Simulation summary

Calculations on Pd8Sc in I4/mmm with SevenNet-0 (machine-learned potential) yield an elastic stiffness constant C44 of 51.85 GPa, a ν (Hill average) of 0.396, a longitudinal sound speed in the polycrystalline material of 4.290 km s⁻¹, a shear sound speed (polycrystalline) of 1.784 km s⁻¹ and a θD^el of 239.7 K.

With MACE-MPA-0 (machine-learned potential), we obtain for Cd5OS4 in I-4m2 an elastic stiffness constant C44 of 21.56 GPa, a ν (Hill average) of 0.384, a longitudinal sound speed in the polycrystalline material of 3.968 km s⁻¹, a shear sound speed (polycrystalline) of 1.721 km s⁻¹ and a θD^el of 200.5 K.

With MACE-MPA-0 (machine-learned potential), we obtain for D019 InNi3 an elastic stiffness constant C44 of 57.94 GPa, a ν (Hill average) of 0.333, a longitudinal sound speed in the polycrystalline material of 4.943 km s⁻¹, a shear sound speed (polycrystalline) of 2.472 km s⁻¹ and a θD^el of 350.7 K. In experiments on InNi3 (P63/mmc), the Debye temperature is 297 K (single crystal, calorimetric, low-temperature specific heat).

With MACE-MPA-0 (machine-learned potential), we obtain for Au4GaMg3 in P4/mmm an elastic stiffness constant C44 of 14.22 GPa, a ν (Hill average) of 0.414, a longitudinal sound speed in the polycrystalline material of 2.956 km s⁻¹, a shear sound speed (polycrystalline) of 1.135 km s⁻¹ and a θD^el of 146.5 K.

Calculations on Ba4Ge3O10 in I4/mmm with rigid-ion Morse (force field) yield an elastic stiffness constant C44 of 54.08 GPa, a ν (Hill average) of 0.319, a longitudinal sound speed in the polycrystalline material of 5.717 km s⁻¹, a shear sound speed (polycrystalline) of 2.950 km s⁻¹ and a θD^el of 417.4 K.

Calculations on SrMoO4 in I41/amd with PET-MAD-S 1.6 (machine-learned potential) yield an elastic stiffness constant C44 of 21.59 GPa, a ν (Hill average) of 0.344, a longitudinal sound speed in the polycrystalline material of 4.875 km s⁻¹, a shear sound speed (polycrystalline) of 2.379 km s⁻¹ and a θD^el of 310.9 K. Experimentally, SrMoO4 (I41/a) has a Poisson's ratio of 0.3, a longitudinal speed of sound of 5.079 km/s (Hill average from single-crystal elastic constants, ultrasonic pulse), a transverse speed of sound of 2.712 km/s (Hill average from single-crystal elastic constants, ultrasonic pulse) and a Debye temperature of 373 K (calorimetric, relaxation calorimetry).

Calculations on Fe2Co5 in R-3m with SevenNet-0 (machine-learned potential) yield an elastic stiffness constant C44 of 82.46 GPa, a ν (Hill average) of 0.305, a longitudinal sound speed in the polycrystalline material of 6.104 km s⁻¹, a shear sound speed (polycrystalline) of 3.231 km s⁻¹ and a θD^el of 493.4 K.

Calculations on MgLa2Te4 in R-3m with PET-MAD-S 1.6+D3(BJ) (machine-learned potential) yield an elastic stiffness constant C44 of 18.62 GPa and a ν (Hill average) of 0.272.

With MACE-MPA-0 (machine-learned potential), we obtain for Ca2SnTe3 in P-3m1 an elastic stiffness constant C44 of 31.39 GPa, a ν (Hill average) of 0.238, a longitudinal sound speed in the polycrystalline material of 3.739 km s⁻¹, a shear sound speed (polycrystalline) of 2.193 km s⁻¹ and a θD^el of 225.4 K.

With PET-OMAD-S+D3(BJ) (machine-learned potential), we obtain for Mg3Zn3Se4Te2 in P3m1 an elastic stiffness constant C44 of 9.01 GPa, a ν (Hill average) of 0.372, a longitudinal sound speed in the polycrystalline material of 3.957 km s⁻¹, a shear sound speed (polycrystalline) of 1.789 km s⁻¹ and a θD^el of 204.5 K.

Calculations on Pb4Si3Sn5 in P3m1 with PET-OMat-S (machine-learned potential) yield an elastic stiffness constant C44 of 12.72 GPa, a ν (Hill average) of 0.311, a longitudinal sound speed in the polycrystalline material of 3.090 km s⁻¹, a shear sound speed (polycrystalline) of 1.620 km s⁻¹ and a θD^el of 165.9 K.

Calculations on HgMg3S5Zn in R3m with SevenNet-0 (machine-learned potential) yield an elastic stiffness constant C44 of 17.13 GPa, a ν (Hill average) of 0.335, a longitudinal sound speed in the polycrystalline material of 4.773 km s⁻¹, a shear sound speed (polycrystalline) of 2.378 km s⁻¹ and a θD^el of 278.2 K.

With PET-MAD-S 1.6 (machine-learned potential), we obtain for Mg4Se5TeZn2 in P3m1 an elastic stiffness constant C44 of 15.35 GPa, a ν (Hill average) of 0.325, a longitudinal sound speed in the polycrystalline material of 4.298 km s⁻¹, a shear sound speed (polycrystalline) of 2.190 km s⁻¹ and a θD^el of 246.1 K.

With PET-OMat-S (machine-learned potential), we obtain for PdScSn2 in P4/nmm an elastic stiffness constant C44 of 30.58 GPa, a ν (Hill average) of 0.322, a longitudinal sound speed in the polycrystalline material of 3.794 km s⁻¹, a shear sound speed (polycrystalline) of 1.945 km s⁻¹ and a θD^el of 234.0 K.

With MACE-MPA-0 (machine-learned potential), we obtain for LaCoAs in I41md (on the lattice of LaPtAs) an elastic stiffness constant C44 of 32.17 GPa, a ν (Hill average) of 0.226, a longitudinal sound speed in the polycrystalline material of 3.787 km s⁻¹, a shear sound speed (polycrystalline) of 2.252 km s⁻¹ and a θD^el of 260.7 K.

With SevenNet-l3i5 (machine-learned potential), we obtain for B6ScTi2 in P6/mmm an elastic stiffness constant C44 of 163.8 GPa, a ν (Hill average) of 0.199, a longitudinal sound speed in the polycrystalline material of 10.22 km s⁻¹, a shear sound speed (polycrystalline) of 6.268 km s⁻¹ and a θD^el of 991.5 K.

Calculations on Cu5NiRu2 in P3m1 with PET-OMat-S (machine-learned potential) yield an elastic stiffness constant C44 of 54.70 GPa, a ν (Hill average) of 0.325, a longitudinal sound speed in the polycrystalline material of 5.258 km s⁻¹, a shear sound speed (polycrystalline) of 2.678 km s⁻¹ and a θD^el of 386.2 K.

Calculations on Cu3Mo3Pt2 in R32 with MACE-MPA-0 (machine-learned potential) yield an elastic stiffness constant C44 of 68.24 GPa, a ν (Hill average) of 0.368, a longitudinal sound speed in the polycrystalline material of 5.181 km s⁻¹, a shear sound speed (polycrystalline) of 2.364 km s⁻¹ and a θD^el of 324.7 K.

With PET-OMat-S (machine-learned potential), we obtain for Cl6CrMgRb in P312 an elastic stiffness constant C44 of 6.54 GPa, a ν (Hill average) of 0.293, a longitudinal sound speed in the polycrystalline material of 3.528 km s⁻¹, a shear sound speed (polycrystalline) of 1.910 km s⁻¹ and a θD^el of 206.3 K.

Calculations on CdGa2 in I4/mmm with PET-OMat-S (machine-learned potential) yield an elastic stiffness constant C44 of 5.81 GPa, a ν (Hill average) of 0.439, a longitudinal sound speed in the polycrystalline material of 2.783 km s⁻¹, a shear sound speed (polycrystalline) of 0.919 km s⁻¹ and a θD^el of 113.6 K.

Calculations on Co4Ir2NiRh in P4/mmm with r²SCAN (remark: doubtful) yield an elastic stiffness constant C44 of 146.8 GPa, a mL (most magnetic element) of 0.095 μ_B, a ν (Hill average) of 0.306, a longitudinal sound speed in the polycrystalline material of 5.307 km s⁻¹, a shear sound speed (polycrystalline) of 2.807 km s⁻¹ and a θD^el of 403.8 K.

With PET-OMat-S (machine-learned potential), we obtain for BeSe7Zn6 in R3m an elastic stiffness constant C44 of 25.49 GPa, a ν (Hill average) of 0.285, a longitudinal sound speed in the polycrystalline material of 4.387 km s⁻¹, a shear sound speed (polycrystalline) of 2.407 km s⁻¹ and a θD^el of 282.1 K.

Calculations on CePt2Zn3 in P6/mmm with MACE-MPA-0 (machine-learned potential) yield an elastic stiffness constant C44 of 44.44 GPa, a ν (Hill average) of 0.322, a longitudinal sound speed in the polycrystalline material of 3.881 km s⁻¹, a shear sound speed (polycrystalline) of 1.990 km s⁻¹ and a θD^el of 254.0 K.

Calculations on BaMnO6W in P312 with PBEsol yield an elastic stiffness constant C44 of 34.24 GPa, a maximum local spin moment of 2.709 μ_B, a ν (Hill average) of 0.324, a longitudinal sound speed in the polycrystalline material of 5.059 km s⁻¹, a shear sound speed (polycrystalline) of 2.580 km s⁻¹ and a θD^el of 355.2 K.

Calculations on Al4Cu3La2Mg in P-4m2 with PET-OMAD-S (machine-learned potential) (remark: doubtful: it relaxed to a cell whose proportions differ from the given one's by over 8%) yield an elastic stiffness constant C44 of 32.71 GPa, a ν (Hill average) of 0.361, a longitudinal sound speed in the polycrystalline material of 4.414 km s⁻¹, a shear sound speed (polycrystalline) of 2.061 km s⁻¹ and a θD^el of 258.0 K.

With SevenNet-0 (machine-learned potential), we obtain for Mn2IrN in P-6m2 an elastic stiffness constant C44 of 20.92 GPa, a ν (Hill average) of 0.447, a longitudinal sound speed in the polycrystalline material of 5.476 km s⁻¹, a shear sound speed (polycrystalline) of 1.692 km s⁻¹ and a θD^el of 255.3 K.

With MACE-MPA-0 (machine-learned potential), we obtain for B2O6SrTl in R-3 an elastic stiffness constant C44 of 25.68 GPa, a ν (Hill average) of 0.346, a longitudinal sound speed in the polycrystalline material of 4.583 km s⁻¹, a shear sound speed (polycrystalline) of 2.224 km s⁻¹ and a θD^el of 311.9 K.

With MACE-MPA-0 (machine-learned potential), we obtain for HgLi4P2 in R-3m an elastic stiffness constant C44 of 9.26 GPa, a ν (Hill average) of 0.276, a longitudinal sound speed in the polycrystalline material of 4.120 km s⁻¹, a shear sound speed (polycrystalline) of 2.291 km s⁻¹ and a θD^el of 283.5 K.

With PET-OMat-S (machine-learned potential), we obtain for Al4Ca2Ga3Pd in P-4m2 an elastic stiffness constant C44 of 26.33 GPa, a ν (Hill average) of 0.308, a longitudinal sound speed in the polycrystalline material of 4.821 km s⁻¹, a shear sound speed (polycrystalline) of 2.538 km s⁻¹ and a θD^el of 311.5 K.

With SevenNet-l3i5 (machine-learned potential), we obtain for CoMn3Si4Y2 in P-4m2 an elastic stiffness constant C44 of 68.38 GPa, a ν (Hill average) of 0.292, a longitudinal sound speed in the polycrystalline material of 6.253 km s⁻¹, a shear sound speed (polycrystalline) of 3.389 km s⁻¹ and a θD^el of 451.3 K.

Calculations on InSn2 in I4/mmm with PBEsol yield an elastic stiffness constant C44 of 10.81 GPa.

With PET-OMat-S (machine-learned potential), we obtain for silver aluminum telluride in I-42d an elastic stiffness constant C44 of 21.78 GPa, a ν (Hill average) of 0.330, a longitudinal sound speed in the polycrystalline material of 3.522 km s⁻¹, a shear sound speed (polycrystalline) of 1.774 km s⁻¹ and a θD^el of 187.6 K.